{"formula": "magnesium manganese oxide (Mg7MnO8)", "sg": "P4/mmm", "xc": "HSE06 hybrid DFT", "largest atomic spin magnetic moment [μB]": 4.547, "optical transition energy (median) [eV]": 14.52}
{"formula": "GdSCl", "sg": "P4/nmm", "xc": "r2SCAN meta-GGA", "largest atomic spin magnetic moment [μB]": 6.767}
{"formula": "manganese sulfide (MnS2)", "sg": "R-3m", "xc": "r2SCAN meta-GGA", "largest atomic spin magnetic moment [μB]": 3.109, "measured": "MnS2 (pyrite, Pa-3): ordered moment 5 μB (for Mn)"}
{"formula": "MnAs2O6", "sg": "P-31m", "case": "spins up-up-down", "xc": "r2SCAN meta-GGA", "largest atomic spin magnetic moment [μB]": 4.485, "energy difference ΔE with respect to the FM-initialised solution [meV per Mn atom]": -5.974}
{"formula": "yttrium cobalt copper oxide (Y2CoCuO6)", "sg": "R-3", "xc": "GGA-PBEsol", "remark": "doubtful", "largest atomic spin magnetic moment [μB]": 0.704}
{"formula": "ordered Mg0.5Zn0.5VO3", "sg": "Amm2", "case": "spin spiral with a rotation angle of 120°", "xc": "HSE06 hybrid DFT", "largest atomic spin magnetic moment [μB]": 1.028}
{"formula": "defect chalcopyrite MnGa2Se4", "case": "ferromagnetic alignment", "xc": "HSE06 hybrid DFT", "largest atomic spin magnetic moment [μB]": 4.438, "measured": "MnGa2Se4 (I-4): ordered moment 4.8 μB (for Mn, neutron powder diffraction at 4.2 and 3 K)"}
{"formula": "Mn2InAl", "sg": "P4/mmm", "xc": "HSE03", "remark": "doubtful: the cells may differ in a second way, such as a distortion that only some of them made, so their differences needn't come from the stated change", "largest atomic spin magnetic moment [μB]": 3.681}
{"formula": "LaRu2FeO6", "sg": "R3", "case": "-2.4% biaxial strain in the (0001) plane", "xc": "HSE06 hybrid DFT", "remark": "doubtful", "largest atomic spin magnetic moment [μB]": 4.112}
{"formula": "LaRuSbO6", "sg": "P312", "xc": "r2SCAN meta-GGA", "largest atomic spin magnetic moment [μB]": 1.544}
{"formula": "silver manganese indium telluride (AgMnInTe3)", "sg": "Cm", "case": "two-up, one-down spin sequence", "xc": "DFT-LDA", "largest atomic spin magnetic moment [μB]": 4.029, "energy difference ΔE with respect to the FM-initialised solution [meV per Mn atom]": -67.23}
{"formula": "FeCSi", "sg": "C2/m", "case": "collinear AFM, moments changing sign from one (010) plane to the next", "xc": "GGA-PBEsol", "largest atomic spin magnetic moment [μB]": 0.583, "ΔE relative to the FM-initialized calculation [meV per Fe atom]": -16.66}